formula, symmetry, case, method, remark, result, measured
Ba3Sc2Bi4, C2/m, +0.75% biaxial strain in the (100) plane, WC, -, harmonic average of the effective mass of holes over crystal directions 0.503 mₑ, -
CaNiSi2, Cmcm, -, TM, -, cell volume per atom 16.4 A^3/atom, -
rhombohedral HgSnPb3Se5, R3m, -, DFT-HSE06, -, calculated E_gap 0.67 eV, -
monoclinic ordered CsHgBrI1.5Cl0.5, Pm, -, GW (G0W0 from HSE06), -, calculated direct band gap 4.394 eV, -
orthorhombic Ru2GdGeC, Cmcm, -, DFT-PBEsol, -, formation energy from the elements -0.50 eV per atom, -
tetragonal W2B, I4/mcm, strained +1.8% in shear between [001] and [100], DFT-r2SCAN, -, mean nearest-neighbour distance 2.367 angstrom; shortest B–X distance (X in the first shell) 2.367 angstrom; longest B bond length in the first coordination shell 2.399 angstrom, -
tetragonal Sn2AuSrGe, I4mm, -, DFT-r2SCAN, -, formation energy from the elements -0.44 eV per atom, -
Pb5TeSe4, C2/m, at 3 GPa, mBJ, -, calculated direct band gap 0.861 eV, -
trigonal Mg7BeS6Se2, P3m1, -, HLE16, -, calculated E_gap 3.88 eV, -
orthorhombic ordered Mg0.25Zn0.75Se0.5Te0.5, Pmm2, -, PET-OMat-S+D3(BJ) (machine-learned potential), -, cell volume per atom 26.3 A^3/atom, -
C15 Co2Y, -, -, vdW-DF2, -, cell volume per atom 16.2 A^3/atom, volume = 15.65 Å³/atom (diffraction)
NaTbTe2, R-3m, -, DFT-r2SCAN, "doubtful: the cells may be in different spin or electronic states, so their differences needn't come from the stated change", formation energy from the elements -1.53 eV per atom, -
CoCu5Pd3, Imm2, at 10 GPa, DFT-PBEsol, -, density of states within about 0.2 eV of the Fermi energy 0.923 states/eV per atom; spin polarization near the Fermi level -65.28 %; largest atomic spin magnetic moment 1.682 μB, -
monoclinic SnCuAgTe3, P21/m, -, SevenNet-l3i5 (machine-learned potential), without LO-TO splitting, highest-frequency Γ mode without LO–TO splitting 172 cm^-1, -
rhombohedral Al4NiRh2, R-3m, -1.5% isotropic strain within the (0001) plane, DFT-PBEsol, -, density of states within about 0.2 eV of the Fermi energy 0.271 states/eV per atom; strain energy 6.098 meV atom⁻¹; direction-averaged in-plane stress σ_ip (positive for tension) -4.710 GPa, -
rhombohedral CrNb3C3, R3m, -, WC, -, density of states within about 0.2 eV of the Fermi energy 0.307 states/eV per atom, -
hexagonal AlFe3Ge2, P6/mmm, ferromagnetic configuration, DFT-PBEsol, -, a 4.951 angstrom; c-axis length 3.925 angstrom; ρ 6.772 g/cc; mean nearest-neighbour distance 2.436 angstrom, -
Zn8SSe2Te5, Pmm2, -, GAM, -, CBM effective mass 0.11 mₑ, -
tetragonal NbZr4C4, I4/m, -, PET-OMat-S (machine-learned potential), without LO-TO splitting, highest-frequency Γ mode without LO–TO splitting 634 cm^-1, -
Ta2WVTe8, P3m1, +1.6% biaxial strain in the (0001) plane, r2SCAN+rVV10, "doubtful: the cells may be in different spin or electronic states, so their differences needn't come from the stated change", magnetic moment 0.09 μB per atom, -
monoclinic WLaO4, C2/c, -1% isotropic strain within the (010) plane, rMS-RPBEl, -, density of states within about 0.4 eV of the Fermi energy 0.411 states/eV per atom, -
trigonal CrSCl, P3m1, at p = 6 GPa, rev-vdW-DF2, -, a 3.335 angstrom; c-axis length 5.330 angstrom; ρ 3.865 g/cc; mean nearest-neighbour distance 2.337 angstrom; shortest Cr–X distance (X in the first shell) 2.288 angstrom; longest Cr bond length in the first coordination shell 2.433 angstrom, -
orthorhombic Ga2MgO4, Pnma, strained +2.25% in shear between [100] and [010], M05, -, calculated E_gap 5.74 eV, -
tetragonal AgCo8, I4/mmm, in the unit cell of Ir8Ag, DFT-r2SCAN, -, density of states within about 0.2 eV of the Fermi energy 0.981 states/eV per atom; spin polarization near the Fermi level -70.82 %; largest atomic spin magnetic moment 2.096 μB, -